DFT results

Calculations on Ir$_{2}$Y$_{3}$Zn (space group P4/mmm) (with the lattice vectors of Y$_{3}$Ir$_{2}$Au) with r²SCAN (remark: doubtful) yield a mean density of states in a window of roughly ±0.2 eV centred on E$_{F}$ of 0.456 states/eV per atom.

With r²SCAN, we obtain for Al$_{5}$Bi$_{3}$Ga$_{2}$P$_{4}$ (space group R3m) a volume of 25.0 Å3/atom.

With PBEsol, we obtain for Pb$_{3}$S$_{2}$Se$_{4}$Sn$_{3}$ (space group C2) (+0.5% (010) biaxial strain) a calculated electronic band gap of 0.00 eV.

With PBEsol, we obtain for cubic yttrium oxyfluoride (space group F$\bar{4}$3m) a volume of 12.8 Å3/atom. Experiment gives YOF (R-3m) a volume of 13.10 Å³/atom (diffraction).

Calculations on orthorhombic zinc monoarsenide (uniaxial strain ∥ [010]: -1.6%) with PBEsol (remark: without LO-TO splitting) yield a maximum zone-center phonon frequency (no LO-TO splitting) of 254 1/cm.

With PBEsol, we obtain for CsI$_{4}$K$_{2}$Rb (space group P2/m) a volume of 47.4 Å3/atom.

Calculations on ZrTe2 (space group Fd-3m) (on the lattice of TiTe2) with MACE-MPA-0 (machine-learned potential) (remark: without LO-TO splitting) yield a maximum zone-center phonon frequency (no LO-TO splitting) of 210 1/cm.

Calculations on RbAgTe (space group P4/nmm) with TPSSh yield a volume of 33.3 Å3/atom.

Calculations on half-Heusler AsIrTi with LDA yield an enthalpy of formation of -0.83 eV per atom.

With r²SCAN, we obtain for titanium orthosilicate (TiSiO$_{4}$) (space group Cmmm) a volume of 9.1 Å3/atom.

Calculations on Ge$_{2}$SSe (space group R$\bar{3}$m) with PBEsol yield a bulk modulus K of 69 GPa.

With PBEsol, we obtain for Br$_{5}$MoORb$_{2}$ (space group I4mm) (remark: without LO-TO splitting) a maximum zone-center phonon frequency (no LO-TO splitting) of 958 1/cm.